Calculated properties

- zinc-blende InSb in F-43m: PET-OMAD-S (machine-learned potential) cell volume per atom 34.6 Å^3/atom [lab value: volume 33.85 Å³/atom (diffraction)]
- TlYTe2 in R-3m, rhombohedral: LDA cell volume per atom 31.7 Å^3/atom
- fcc iridium in Fm-3m, cubic, [001] axis strained uniaxially by +3.6%: r²SCAN cell volume per atom 14.5 Å^3/atom [lab value: unstrained Ir (Fm-3m): volume 14.15 Å³/atom (diffraction)]
- VTiSi2 in P4/mmm, tetragonal: r²SCAN cell volume per atom 15.4 Å^3/atom